{"compound": "zinc-blende InP", "space_group": "F-43m", "system": "r2SCAN+rVV10 optimized structure", "method": "DD-RSH-CAM with spin-orbit coupling", "calculated band gap [eV]": 1.42, "experimental value": "band gap 1.34 eV (zincblende, 300 K, direct)"}
{"compound": "zinc-blende GaSb", "space_group": "F-43m", "method": "r²SCAN0", "formation energy [eV/atom]": -0.32, "experimental value": "formation enthalpy -9.9 kcal/mol (298 K)"}
{"compound": "CuSe3Br", "space_group": "Pmna", "method": "RPBE, Reuss's bound, as under hydrostatic pressure", "remark": "it relaxed far from the starting structure", "bulk modulus [GPa]": 9}
{"compound": "sphalerite ZnTe", "method": "HSE06+D3", "Debye temperature [K]": 228, "experimental value": "Debye temperature 223 K"}
{"compound": "α-TiAu", "method": "SCAN", "volume [Å³/atom]": 16.5, "experimental value": "TiAu (Pm-3m): volume 17.23 Å³/atom (diffraction)"}
{"compound": "rock-salt CoO", "space_group": "Fm-3m", "method": "PBE0", "electronic permittivity": 4.87, "experimental value": "electronic permittivity 5.3 (295 K)"}
{"compound": "rock-salt SrO", "space_group": "Fm-3m", "system": "based on the r2SCAN crystal structure", "method": "G0W0@HSE06", "calculated band gap [eV]": 6.07, "experimental value": "band gap 6.0 eV (NaCl type, approximate)"}
{"compound": "Cs2ZnGe3S8", "space_group": "P21/c", "method": "BEEF-vdW", "remark": "it relaxed far from the starting structure", "lattice constant a [Å]": 7.430, "lattice constant b [Å]": 17.351, "lattice constant c [Å]": 15.852, "cell angle β [degrees]": 123.19}
{"compound": "wurtzite CuH", "method": "LDA", "isotropic shear modulus [GPa]": 36.2, "isotropic Young's modulus [GPa]": 99.9, "isotropic Poisson's ratio": 0.382, "elastic constant C11 [GPa]": 186, "elastic constant C12 [GPa]": 118, "elastic constant C13 [GPa]": 118}
{"compound": "chalcopyrite AgAlSe2", "space_group": "I-42d", "method": "vdW-DF-cx", "formation energy [eV/atom]": -0.56}
{"compound": "Hf3Si2", "space_group": "P4/mbm", "method": "HSEsol", "volume [Å³/atom]": 17.7}
{"compound": "YAlO3", "space_group": "Pnma", "method": "PBE+D3", "electronic permittivity": 4.12, "experimental value": "electronic permittivity 3.677 (orthorhombic distorted perovskite (Pbnm), single crystal, along a, 300 K, spectroscopic ellipsometry)"}
{"compound": "Ti2AlC MAX phase", "space_group": "P63/mmc", "method": "SCAN", "longitudinal speed of sound [km/s]": 8.77, "transverse speed of sound [km/s]": 5.52, "Debye temperature [K]": 754, "experimental value": "longitudinal speed of sound 8500 m/s (211 MAX phase), transverse speed of sound 5400 m/s (211 MAX phase), Debye temperature 746 K (211 MAX phase, calorimetric)"}
{"compound": "pyrite-type OsS2", "space_group": "Pa-3", "method": "HSE06+D3", "calculated least direct gap [eV]": 1.47}
{"compound": "spinel CdCr2Se4", "method": "r²SCAN+D3", "remark": "D3 may have made this false", "longitudinal speed of sound [km/s]": 4.46, "transverse speed of sound [km/s]": 2.20, "Debye temperature [K]": 259, "experimental value": "Debye temperature 360 K (spinel, 90 K)"}
{"compound": "IrSe2", "space_group": "Pnma", "method": "vdW-DF2", "lattice constant a [Å]": 22.068, "lattice constant b [Å]": 3.901, "lattice constant c [Å]": 6.238, "experimental value": "a = 20.94, b = 3.74, c = 5.93 Å (diffraction, on the paper's own axes)"}
{"compound": "CaF2", "space_group": "Fm-3m", "method": "PBE", "static dielectric constant": 8.7, "experimental value": "static permittivity 6.76 (at 100 kHz)"}
{"compound": "ScSI", "space_group": "Pmmn", "method": "RPBE", "volume [Å³/atom]": 37.9}
{"compound": "spinel ZnCr2S4", "space_group": "Fd-3m", "method": "revPBE", "volume [Å³/atom]": 18.4, "experimental value": "volume 17.72 Å³/atom (diffraction)"}
{"compound": "Ti3AlC2 MAX phase", "method": "optB88-vdW", "lattice constant a [Å]": 3.080, "lattice constant c [Å]": 18.605, "experimental value": "a = 3.07, c = 18.58 Å (polycrystal)"}
{"compound": "KOH", "space_group": "P21/c", "method": "r²SCANh", "calculated least direct gap [eV]": 5.46}
{"compound": "Nb2AlC MAX phase", "space_group": "P63/mmc", "method": "HSE06+D3", "bulk modulus [GPa]": 207, "experimental value": "bulk modulus 165 GPa (polycrystal, ultrasonic speeds of sound)"}
{"compound": "bismuthinite (Bi2S3)", "space_group": "Pnma", "system": "r2SCAN+rVV10 optimized structure", "method": "evGW0", "calculated least direct gap [eV]": 2.06, "experimental value": "Bi2S3 (Pnma): smallest direct gap 1.7 eV (electrodeposited film)"}
{"compound": "Tl4PbTe3", "space_group": "I4/mcm", "method": "optB86b-vdW", "volume [Å³/atom]": 32.5, "experimental value": "volume 31.96 Å³/atom (diffraction)"}